First-principles data

crystal  symmetry  system  expt.  theory  remark  result
gadolinium gallium molybdenum oxide Gd₇GaMo₁₂O₄₈  Cm, monoclinic  -  -  DFT-r2SCAN  -  formation energy per atom -2.60 eV atom⁻¹
monoclinic HfO₂  P2₁/c, monoclinic  -  band gap = 5.7 eV (monoclinic)  DD-RSH-CAM with spin-orbit coupling  -  calculated energy gap 6.77 eV
perovskite LaYO₃  -  Co interstitial (Coᵢ)  -  the study of a defect (r2SCAN, against HSE06's band edges)  -  energy of formation of the defect with the Fermi energy at the gap centre, in the growth limit that favours it 3.23 eV; energy to form the interstitial from its elemental reservoir at a mid-gap Fermi level 3.23 eV
L12 Pt₃Cu  Pm3̄m, cubic  neutral Pt vacancy (V_{Pt}), Pt-rich growth conditions  -  r2SCAN+rVV10  -  ΔEf 1.59 eV
LaAsO₄  P2₁/c, monoclinic  -  -  DFT-HSE06  -  calculated Eg (direct) 5.47 eV
intermetallic Sr₃Al₅  P6₃/mmc, hexagonal  -  -  DFT-r2SCAN  -  formation energy per atom -0.29 eV atom⁻¹
barium gallium oxide Ba₃Ga₄O₉  P1̄, triclinic  neutral O vacancy (V_{O})  -  DFT-r2SCAN  -  change in total supercell magnetisation on introducing a vacancy 0.00 Bohr magnetons
magnesium cadmium selenide Mg₂CdSe₃  Cmc2₁, orthorhombic  -  -  DFT-r2SCAN  -  volume per atom 27.1 Å³ per atom
BiIn31O48  R3  -  -  r2SCANh  -  formation energy per atom -1.80 eV atom⁻¹
niobium tungsten selenide Nb₃WSe₈  Cm, monoclinic  scheme: MBD-FI, parts: layers  -  HSE06+TS (on r2SCAN+rVV10's structures)  -  HSE06 exfoliation energy E_exf with TS dispersion correction 33.31 meV/Å²
La6In2O  Fm-3m  -  -  r2SCAN+rVV10  -  density ρ 6.77 g/cm^3; decomposition energy ΔEd (compound minus competing phases) 98 meV/atom; cohesive energy (E_coh) 4.71 eV atom⁻¹; density of states at the Fermi level 0.76 per eV per atom
gadolinium telluride Gd₂Te₅  Cmcm, orthorhombic  -  -  r2SCAN+rVV10  -  calculated energy gap 0.00 eV
Fe3Al2Si  P-3m1  (10-12) surface  -  the study of adsorption in BEEF-vdW (on RPBE's structures)  -  Bayesian error estimate σ for the adsorption energy of hydrogen (BEEF-vdW) 0.08 eV; Bayesian error estimate σ for the adsorption energy of sulfur (BEEF-vdW) 0.17 eV; BEEF-vdW ensemble uncertainty in the adsorption energy difference between H and S 0.14 eV
intermetallic MnCo₆Al₅  Cmmm, orthorhombic  -  -  DFT-r2SCAN  -  G-modulus 114 GPa; Young's modulus 283 GPa
Ag₃AsS₄  Pmn2₁, orthorhombic  -  -  derived from a search for surface states (r2SCAN+rVV10)  -  surface-to-bulk band gap ratio (semilocal DFT) 86 %
lead yttrium oxide Pb₂Y₂O₇  Fd3̄m, cubic  -  -  DFT-r2SCAN  -  magnetic moment 0.00 μB/atom
intermetallic ThCu₂  P6/mmm, hexagonal  -  -  r2SCAN+rVV10  -  magnetic moment 0.00 μB/atom
iron boride Fe₃B₄  Immm, orthorhombic  -  -  DFT-r2SCAN  -  formation energy per atom -0.16 eV atom⁻¹
AlB2  P6/mmm  (0001) surface  -  DFT-r2SCAN  on (0001), next to Al  final-state energy for H₂ dissociation onto adjacent sites (r2SCAN) -1.38 eV
CaPt6B4  P-3m1  -  -  DFT-r2SCAN  -  density ρ 12.23 g/cm^3; decomposition energy ΔEd (compound minus competing phases) 84 meV/atom; cohesive energy (E_coh) 5.99 eV atom⁻¹; density of states at the Fermi level 0.28 per eV per atom
CsIO₃  R3m, rhombohedral  H interstitial (Hᵢ)  -  the study of a defect in DD-RSH-CAM (with r2SCAN's lattice and size correction)  -  DD-RSH-CAM acceptor ionisation energy of the defect, measured from the valence band edge 3.76 eV; deepest defect level from the nearest band edge (DD-RSH-CAM) 2.55 eV; depth of the hydrogen interstitial donor level below the conduction band edge, from DD-RSH-CAM 2.55 eV; formation energy of interstitial H⁺ with the Fermi level at the valence band maximum (DD-RSH-CAM, H₂ gas reference) -2.68 eV
orthorhombic TaNi₃  -  species: O2  -  DFT-r2SCAN  -  −ΔE_rxn for O₂ uptake 7.58 eV per molecule; first-step O₂ uptake by mass 11.2 %
LaSbS3  P21/c  -  -  r2SCAN+D4  -  formation energy per atom -1.38 eV atom⁻¹
CuAu-type InGaAs₂  -  neutral In vacancy (V_{In}), In-rich growth conditions  -  DFT-r2SCAN  -  ΔEf 3.53 eV
La₃Ni₂Si₂N₃  I4/mmm, tetragonal  -  -  DFT-PBEsol  -  formation energy per atom -1.22 eV atom⁻¹
Mg₂TeBr₂  R3̄m, rhombohedral  -  -  HSE06+D3  -  calculated Eg (direct) 2.78 eV; calculated band gap in the presence of spin-orbit coupling 1.86 eV; density ρ 4.39 g/cm^3; decomposition energy ΔEd (compound minus competing phases) 49 meV/atom
Ruddlesden-Popper Ca₂MnO₄  I4₁/acd, tetragonal  -  ordered moment = 2.6 μB (for Mn, 1.5 K, neutron powder diffraction)  DFT-r2SCAN  -  maximum local moment m_max 2.38 Bohr magnetons; saturation magnetization 0.00 T; lowest energy among non-FM spin configurations, referenced to FM -48 meV per magnetic atom
SrMgP₃O₂N₅  P2₁/c, monoclinic  -  -  an estimate of Ce³⁺'s light (r2SCAN+U ΔSCF and a learned potential's force constants)  -  estimated Stokes shift for trivalent cerium 0.22 eV; estimated FWHM of each of the two Ce³⁺ emission bands at room temperature 193 meV
MoAlB MAB phase  Cmcm, orthorhombic  -  -  DFT-r2SCAN  -  Wulff shape elongation 1.03; particle flatness (Wulff model) 1.19; percentage area of the main crystallographic form in the equilibrium habit 46 %; area-averaged γ of the equilibrium crystal shape (ECS) 2.278 J m⁻²; E_form (5 nm NP) -0.269 eV atom⁻¹; Wadell sphericity of the Wulff polyhedron 0.92
orthorhombic LaScO₃ (010) surface  Pnma, orthorhombic  -  -  the study of adsorption in HSE06+D4 (starting from r2SCAN's structures)  -  E_ads(F) from HSE06+D4 -0.118 eV
indium gallium phosphide In₃GaP₄  P4̄3m, cubic  -  -  r2SCAN+rVV10  -  density ρ 4.65 g/cm^3; decomposition energy ΔEd (compound minus competing phases) 18 meV/atom; cohesive energy (E_coh) 3.52 eV atom⁻¹
BaAl(BO₃)F₂  P6̄2c, hexagonal  -  -  an estimate of Ce³⁺'s light (r2SCAN+U ΔSCF and a learned potential's force constants, scaled to measurement)  -  estimated Ce³⁺ 5d→4f emission energy 4.31 eV